DFT results

cubic BAs [F-43m] by HSE06@PBE => theoretical smallest direct gap 4.124 eV [experimental value: smallest direct gap = 4.12 eV (zinc blende, 300 K, spectroscopic ellipsometry)]
Be1 Li1 P1 [P4/nmm], +1.5% isotropic strain within the (001) plane by HSE06 => theoretical smallest direct gap 2.301 eV
Cl4 Cs2 Hg1 [P2<sub>1</sub>], -0.8% isotropic strain within the (010) plane by PBEsol => theoretical smallest direct gap 2.963 eV
Ge1 Se2, isolated sheet, both in-plane lattice constants changed by +1.6% by HSE06 => theoretical smallest direct gap 1.132 eV
Li1 S3 V1 [R3c] by PBE => theoretical smallest direct gap 0.648 eV
w-AlN by HSE06 => theoretical smallest direct gap 5.866 eV [experimental value: band gap = 6.2 eV (wurtzite, 300 K, direct)]
kyanite (Al<sub>2</sub>SiO<sub>5</sub>) by RPBE => theoretical smallest direct gap 5.897 eV [experimental value: band gap = 9.4 eV (kyanite, 300 K, normal-incidence specular reflectance)]
10H-ZnS, +2.4% [0001] uniaxial strain by HSEsol => theoretical smallest direct gap 2.969 eV [experimental value: unstrained ZnS (sphalerite, F-43m): band gap = 3.6 eV (at Γ)]